Computed values

Ti4O5 (I4/m), biaxial ε∥ = -2%, (001) plane by GFN1-xTB (tight binding) → V/N 10.0 Å3/atom
NaCuS (P63/mmc) by PET-MAD-S 1.6 (machine-learned potential) → V/N 17.6 Å3/atom
BaCr2O5 (Pmmn), +1.5% uniaxial strain along [001] by r²SCAN → V/N 14.2 Å3/atom
Pt2Si3 (P63/mmc), +1% uniaxial strain along [11-20] by GGA-PBEsol → V/N 15.8 Å3/atom
BeZn3TeS3 (Amm2) by BEEF-vdW → V/N 21.1 Å3/atom
In4Al2P5As (P3m1), biaxial ε∥ = -1.6%, (0001) plane by r²SCAN → V/N 23.7 Å3/atom
Co4Pd3 (R-3m) by GGA-PBEsol → V/N 12.4 Å3/atom
Ta2NbB6 (R-3m) by rMS-RPBEl → V/N 9.2 Å3/atom
Ag7Zn3 (C2/m), biaxial ε∥ = -2%, (001) plane by GGA-PBEsol → V/N 15.6 Å3/atom
SrAgPb (P-62m) by r²SCAN → V/N 28.3 Å3/atom
Mg2AgH5 (Cmcm) by GGA-PBEsol → V/N 10.6 Å3/atom
Ta3Mo5 (Imm2), at a pressure of 4 GPa by HSE06 → V/N 16.0 Å3/atom
TaGe (P213) by r²SCAN → V/N 16.7 Å3/atom
Ni2PtAl3 (P3m1) by EAM (force field) (remark: doubtful: it relaxed to a cell whose proportions differ from the given one's by over 8%) → V/N 14.3 Å3/atom
SrPtSn3 (I4mm) by r²SCAN → V/N 26.3 Å3/atom
Cs2InSb (P21/m), -0.5% axial strain in the [010] direction by AM05 → V/N 48.1 Å3/atom
SiTe2 (I4/mcm), at a pressure of 3 GPa by LDA → V/N 24.0 Å3/atom
Ti2TaMoCo12 (Fmm2), at a pressure of 2.5 GPa by GGA-PBEsol → V/N 11.2 Å3/atom
Pd7Sb (Fm-3m) by GGA-PBEsol → V/N 15.1 Å3/atom
SiSn (Cm) by PET-OMat-S (machine-learned potential) → V/N 30.4 Å3/atom
Rh6AgCu (C2/m) by GGA-PBEsol → V/N 13.6 Å3/atom
SrH2 (P63/mmc) by r²SCAN → V/N 13.9 Å3/atom [observed: SrH2 (Pnma): volume 14.93 Å³/atom (293 K, diffraction)]
half-Heusler TiPtGe (F-43m), +0.75% axial strain in the [110] direction by r²SCAN → V/N 17.6 Å3/atom
IrAl2 (Fm-3m), +2% axial strain in the [111] direction by GGA-PBEsol → V/N 16.8 Å3/atom